DFT-r2SCAN predicts that Mn₆BSi₂ (No. 189) (AFM, alternating (0001) planes) has a V/N of 11.2 Å³ per atom. N12 predicts that Ti₂MnAu₂CoAl₂ (No. 115) has a density of states within about 0.2 eV of the Fermi energy of 0.550 states/eV per atom, a spin polarization ratio near the Fermi energy of 9.68 % and a largest on-site spin moment of 0.695 Bohr magnetons. MACE-MPA-0+D3(BJ) (machine-learned potential) gives Y₂S₂Se (No. 5) a formation energy per atom of -2.10 eV atom⁻¹. HSEsol gives SbGa₂NAs₂ (No. 44) a density of states within about 0.2 eV of the Fermi energy of 0.220 states/eV per atom. DFT-r2SCAN gives ScCrO₄ (No. 141) (moments aligned ferromagnetically) a formation energy per atom of -2.67 eV atom⁻¹. mTASK predicts that MoSe₂ (No. 187) has an optical transition energy (median) of 4.390 eV. DFT-PBEsol predicts that SnFe3 (Pm-3m) has an elastic constant C12 of 148.3 GPa, an elastic constant C44 of 107.2 GPa, a largest on-site spin moment of 2.199 Bohr magnetons, a νH of 0.322, a speed of sound (longitudinal, polycrystalline) of 5.406 km/s and a shear sound speed (polycrystalline) of 2.768 km/s. Experiment gives SnFe3 (P63/mmc) an ordered moment of 2.27 μB (single crystal, for Fe, 2 K, SQUID saturation magnetisation per Fe). PBE0 gives C7H13ClN2O5 (P21/c) (+3.6% shear strain between [001] and [010]) (remark: doubtful: the cell may not be fully relaxed) a calculated band gap of 6.91 eV. WC predicts that a 2D form of TiCl₃ (uniaxial strain εxx = +4%, x ∥ shortest lattice vector) has a net magnetization of 0.25 μB per atom. MS-B86bl predicts that BaNbSb₂O₈ (No. 164) (lattice fixed to that of BaNbP₂O₈) has a density of states within about 0.4 eV of the Fermi energy of 0.239 states/eV per atom. DFT-HSE06 gives Ba₂BiBr (No. 166) a calculated minimum direct band gap of 1.585 eV, a VRH shear modulus G of 11.45 GPa, a VRH Young's modulus of 28.82 GPa, an elastic constant C11 of 40.21 GPa, an elastic constant C12 of 14.31 GPa and an elastic constant C13 of 13.32 GPa. DFT-r2SCAN gives Y3Ni2AgAl3 (P-62m) a formation energy per atom of -0.52 eV atom⁻¹. DFT-r2SCAN gives NaH₆PO₆ (No. 19) (P = 5 GPa) a V/N of 8.2 Å³ per atom. When NaH6PO6 (P212121) at ambient pressure is measured, the volume is 9.77 Å³/atom (diffraction). DFT-PBEsol predicts that La₂Ni₂O₅ (No. 15) (P = 2 GPa) has a calculated band gap of 0.00 eV. PET-OMat-S (machine-learned potential) gives TaMo₃Pt₂Co₂ (No. 42) a VRH shear modulus G of 92.39 GPa, a VRH Young's modulus of 244.8 GPa, a νH of 0.325, a speed of sound (longitudinal, polycrystalline) of 5.045 km/s, a shear sound speed (polycrystalline) of 2.571 km/s and a Debye temperature from elastic constants of 351.7 K. LAK gives TiTaO₄ (No. 119) (+1.6% equibiaxial strain in (001)) a net magnetization of 0.14 μB per atom. DFT-r2SCAN gives Pd6BiAs (R-3m) (-0.75% uniaxial strain along [0001]) a density of states within about 0.2 eV of the Fermi energy of 0.593 states/eV per atom, a strain energy Es of 0.467 meV per atom and a longitudinal stress in uniaxial tension (+) or compression (−) of -1.314 GPa. HSEsol predicts that CuAgGa4As2Te4 (C222) has a calculated minimum direct band gap of 0.639 eV. SevenNet-l3i5 (machine-learned potential) predicts that Nb₂SbO₇F (No. 65) (+1.5% equibiaxial strain in (001)) has a V/N of 12.9 Å³ per atom. PET-OMat-S (machine-learned potential) gives ordered LaP₀.₂Sb₀.₈ (No. 139) a frequency of the lowest Γ-point optical mode (negative values denote imaginary frequencies) of 32.05 cm-1. DFT-PBEsol predicts that La₄SnAsTe₂ (No. 10) has a calculated band gap of 0.00 eV. DFT-PBEsol gives VCrMnGe (F-43m) (-1.2% uniaxial strain along [110]) (remark: doubtful) a ρ of 8.047 g cm⁻³, a mean distance to the closest neighbouring atom of 2.479 Å, a minimum distance from Cr to its nearest neighbors of 2.480 Å, a longest Cr–neighbour distance in the first coordination sphere of 2.501 Å and a mean strain normal to the load axis of 0.382 %. HSEsol predicts that C₄H₉N₇ (No. 11) (P = 2 GPa) has a calculated minimum direct band gap of 6.357 eV and a mh* (harmonic average over directions) of 4.241 m_e. DFT-PBEsol gives fcc Au (-1.5% equibiaxial strain in (111)) a V/N of 17.1 Å³ per atom. Experimentally, unstrained Au (Fm-3m) has a volume of 16.96 Å³/atom (diffraction).